DFT results

- rhombohedral SrIn2SnO6 (space group R-3): PBEsol second-order elastic constant C33 117.0 GPa, second-order elastic constant C44 30.50 GPa, Poisson's ratio ν_H in the Hill approximation 0.278, longitudinal sound velocity v_l (polycrystalline) 5.256 km/s, transverse elastic wave velocity in the polycrystal 2.914 km/s, Θ_D (elastic) 387.8 K
- Y2Si2O7 (space group P43212): PBEsol second-order elastic constant C33 310.2 GPa, second-order elastic constant C44 45.72 GPa, frequency of the highest optical mode at Γ in the computed cell 1017 cm-1, Poisson's ratio ν_H in the Hill approximation 0.309, longitudinal sound velocity v_l (polycrystalline) 7.542 km/s, transverse elastic wave velocity in the polycrystal 3.966 km/s [observed: Y2Si2O7 (C2/m): Poisson's ratio = 0.32]
- trigonal Cs2PbF6 (space group P-3m1): PBEsol second-order elastic constant C33 28.35 GPa, second-order elastic constant C44 10.35 GPa, Poisson's ratio ν_H in the Hill approximation 0.299, longitudinal sound velocity v_l (polycrystalline) 2.530 km/s, transverse elastic wave velocity in the polycrystal 1.355 km/s, Θ_D (elastic) 166.7 K
- NiAgAl3 (space group R3m): PBEsol second-order elastic constant C33 172.8 GPa, second-order elastic constant C44 50.50 GPa, Poisson's ratio ν_H in the Hill approximation 0.327, longitudinal sound velocity v_l (polycrystalline) 5.452 km/s, transverse elastic wave velocity in the polycrystal 2.766 km/s, Θ_D (elastic) 375.6 K
- tetragonal ordered Zr0.625Ti0.375N (space group P4/mmm): PBEsol second-order elastic constant C33 592.7 GPa, second-order elastic constant C44 135.7 GPa, Poisson's ratio ν_H in the Hill approximation 0.237
- tetragonal BaCo6As4 (space group I4/mmm): r2SCAN second-order elastic constant C33 161.1 GPa, second-order elastic constant C44 64.52 GPa, Poisson's ratio ν_H in the Hill approximation 0.271, longitudinal sound velocity v_l (polycrystalline) 5.208 km/s, transverse elastic wave velocity in the polycrystal 2.919 km/s, Θ_D (elastic) 387.5 K
- trigonal Pt2Ga2Al (space group P-3m1): PBEsol second-order elastic constant C33 285.3 GPa, second-order elastic constant C44 51.57 GPa, Poisson's ratio ν_H in the Hill approximation 0.337, longitudinal sound velocity v_l (polycrystalline) 4.520 km/s, transverse elastic wave velocity in the polycrystal 2.240 km/s, Θ_D (elastic) 296.6 K
- Ti2WSi2 (space group P4/mbm): PBEsol second-order elastic constant C33 252.1 GPa, second-order elastic constant C44 145.2 GPa, Poisson's ratio ν_H in the Hill approximation 0.231, longitudinal sound velocity v_l (polycrystalline) 6.835 km/s, transverse elastic wave velocity in the polycrystal 4.040 km/s, Θ_D (elastic) 547.5 K
- trigonal MgPb2S2Se (space group P-3m1): PBEsol second-order elastic constant C33 99.44 GPa, second-order elastic constant C44 44.25 GPa, Poisson's ratio ν_H in the Hill approximation 0.288, longitudinal sound velocity v_l (polycrystalline) 3.907 km/s, transverse elastic wave velocity in the polycrystal 2.132 km/s, Θ_D (elastic) 246.2 K
- tetragonal Ru2IrCuAl2 (space group P4/mmm): BEEF-vdW second-order elastic constant C33 282.2 GPa, second-order elastic constant C44 136.8 GPa, Poisson's ratio ν_H in the Hill approximation 0.281, longitudinal sound velocity v_l (polycrystalline) 5.731 km/s, transverse elastic wave velocity in the polycrystal 3.161 km/s, Θ_D (elastic) 439.9 K
- tetragonal LaRu2Sb2 (space group I4/mmm): PBEsol second-order elastic constant C33 179.1 GPa, second-order elastic constant C44 54.10 GPa, Poisson's ratio ν_H in the Hill approximation 0.305, longitudinal sound velocity v_l (polycrystalline) 4.649 km/s, transverse elastic wave velocity in the polycrystal 2.464 km/s, Θ_D (elastic) 295.2 K
- Mg2Y3 (space group P4/mmm): PBEsol second-order elastic constant C33 49.80 GPa, second-order elastic constant C44 38.93 GPa, Poisson's ratio ν_H in the Hill approximation 0.279, longitudinal sound velocity v_l (polycrystalline) 4.333 km/s, transverse elastic wave velocity in the polycrystal 2.397 km/s, Θ_D (elastic) 263.4 K
- YSc4 (space group I4/mmm): PBEsol second-order elastic constant C33 67.35 GPa, second-order elastic constant C44 34.75 GPa, Poisson's ratio ν_H in the Hill approximation 0.295, longitudinal sound velocity v_l (polycrystalline) 4.827 km/s, transverse elastic wave velocity in the polycrystal 2.602 km/s, Θ_D (elastic) 295.8 K
- tetragonal Rh3NiZn4 (space group P4/mmm): HISS second-order elastic constant C33 266.2 GPa, second-order elastic constant C44 109.0 GPa, Poisson's ratio ν_H in the Hill approximation 0.298
- ZrTiAg (space group P4/nmm): PBEsol second-order elastic constant C33 194.2 GPa, second-order elastic constant C44 57.02 GPa, Poisson's ratio ν_H in the Hill approximation 0.327, longitudinal sound velocity v_l (polycrystalline) 4.954 km/s, transverse elastic wave velocity in the polycrystal 2.513 km/s, Θ_D (elastic) 317.2 K
- tetragonal Zr2Ge (space group I4/mcm): PBEsol second-order elastic constant C33 246.6 GPa, second-order elastic constant C44 110.6 GPa, Poisson's ratio ν_H in the Hill approximation 0.220, longitudinal sound velocity v_l (polycrystalline) 5.866 km/s, transverse elastic wave velocity in the polycrystal 3.516 km/s, Θ_D (elastic) 431.0 K
- tetragonal Zr2Sn (space group I4/mcm): PBEsol second-order elastic constant C33 228.0 GPa, second-order elastic constant C44 92.93 GPa, Poisson's ratio ν_H in the Hill approximation 0.238, longitudinal sound velocity v_l (polycrystalline) 5.250 km/s, transverse elastic wave velocity in the polycrystal 3.079 km/s, Θ_D (elastic) 361.7 K
- rhombohedral Ta2W5 (space group R-3m): PBEsol second-order elastic constant C33 439.0 GPa, second-order elastic constant C44 136.6 GPa, Poisson's ratio ν_H in the Hill approximation 0.306, longitudinal sound velocity v_l (polycrystalline) 4.948 km/s, transverse elastic wave velocity in the polycrystal 2.615 km/s, Θ_D (elastic) 344.3 K
- Sr2Ca4La (space group P3m1): PBEsol second-order elastic constant C33 33.39 GPa, second-order elastic constant C44 7.49 GPa, Poisson's ratio ν_H in the Hill approximation 0.316, longitudinal sound velocity v_l (polycrystalline) 3.146 km/s, transverse elastic wave velocity in the polycrystal 1.633 km/s, Θ_D (elastic) 156.1 K
- tetragonal Mn4Al3 (space group I4/mmm): PBEsol second-order elastic constant C33 231.7 GPa, second-order elastic constant C44 189.8 GPa, Poisson's ratio ν_H in the Hill approximation 0.238, longitudinal sound velocity v_l (polycrystalline) 7.586 km/s, transverse elastic wave velocity in the polycrystal 4.446 km/s, Θ_D (elastic) 646.2 K
- tetragonal CaNiCN (space group P4/nmm): PBEsol second-order elastic constant C33 320.8 GPa, second-order elastic constant C44 73.88 GPa, Poisson's ratio ν_H in the Hill approximation 0.278, longitudinal sound velocity v_l (polycrystalline) 7.465 km/s, transverse elastic wave velocity in the polycrystal 4.142 km/s, Θ_D (elastic) 621.8 K
- tetragonal MgPt5Pd2 (space group I4/mmm): PBEsol second-order elastic constant C33 318.7 GPa, second-order elastic constant C44 109.2 GPa, Poisson's ratio ν_H in the Hill approximation 0.326, longitudinal sound velocity v_l (polycrystalline) 4.537 km/s, transverse elastic wave velocity in the polycrystal 2.304 km/s, Θ_D (elastic) 312.9 K
- Ni2CuAl5 (space group R3m): PBEsol second-order elastic constant C33 238.9 GPa, second-order elastic constant C44 64.66 GPa, Poisson's ratio ν_H in the Hill approximation 0.299, longitudinal sound velocity v_l (polycrystalline) 6.254 km/s, transverse elastic wave velocity in the polycrystal 3.346 km/s, Θ_D (elastic) 465.8 K
- Nb3CrAl2C2 (space group P3m1): PBEsol second-order elastic constant C33 304.2 GPa, second-order elastic constant C44 147.7 GPa, Poisson's ratio ν_H in the Hill approximation 0.231, longitudinal sound velocity v_l (polycrystalline) 7.450 km/s, transverse elastic wave velocity in the polycrystal 4.407 km/s, Θ_D (elastic) 610.9 K